Within hybrid DFT (HSE06), AlScCu2Se4 in I-42m, tetragonal is found to have a calculated lowest direct bandgap of 2.432 eV.

Within r²SCAN0, 1T-HfSe2 in P-3m1 (-1.2% biaxial strain in the (0001) plane) is found to have a calculated lowest direct bandgap of 3.108 eV. Experimentally, unstrained HfSe2 (1T, P-3m1) has a smallest direct gap of 2.02 eV (reflectivity).

ordered In0.2Al0.8Sb in Imm2, orthorhombic was studied in r²SCANh, where its calculated lowest direct bandgap equals 1.889 eV.

ordered Hf0.5Ti0.5SiO4 in C222, orthorhombic (-0.75% uniaxial strain along [010]) was studied in hybrid DFT (HSE06), where its calculated lowest direct bandgap equals 4.050 eV.

ordered In0.25Ga0.5Al0.25Sb in I-4, tetragonal (+3% uniaxial strain along [110], other dimensions held) was studied in DFT (r2SCAN), where its calculated lowest direct bandgap equals 0.384 eV.

PbRuTaLi in F-43m, cubic was studied in WC, where its calculated lowest direct bandgap equals 1.413 eV.

Within hybrid DFT (HSE06), Zn2GaPN4 in I-4 (+2% biaxial strain in the (001) plane) is found to have a calculated lowest direct bandgap of 4.298 eV, an E_strained − E_unstrained of 6.517 meV/atom and an average in-plane stress (tensile positive) of 4.805 GPa.

rutile SnO2 in P42/mnm (+3% shear strain between [100] and [001]) was studied in hybrid DFT (HSE06), where its calculated lowest direct bandgap equals 2.787 eV. When SnO2 (P42/mnm) is measured, the band gap is 3.5 eV (n-type electrode).

antifluorite Rb2O in Fm-3m was studied in hybrid DFT (HSE06), where its calculated lowest direct bandgap equals 3.360 eV.

HfSr2O4 in Pbam, orthorhombic was studied in hybrid DFT (HSE06), where its calculated lowest direct bandgap equals 5.003 eV.

Within hybrid DFT (HSE06), V2Ba3O8 in R-3m, rhombohedral is found to have a calculated lowest direct bandgap of 5.552 eV. Experimentally, it has a band gap of 3.8 eV (powder, diffuse reflectance).

Within hybrid DFT (HSE06), ordered In0.2Ga0.6Al0.2Sb in R3m, rhombohedral is found to have a calculated lowest direct bandgap of 0.469 eV.

Within CAM-B3LYP, Pb3TeO4I2 in Amm2, orthorhombic is found to have a calculated lowest direct bandgap of 5.671 eV.

Ga2SeS in P3m1 was studied in r²SCANh, where its calculated lowest direct bandgap equals 2.344 eV.

Within revTPSS, GeSi2 in Imma (-0.5% uniaxial strain along [010]) is found to have a calculated lowest direct bandgap of 0.882 eV.

Within hybrid DFT (HSE06), Be2Hg3Se5 in R3m, rhombohedral is found to have a calculated lowest direct bandgap of 0.522 eV.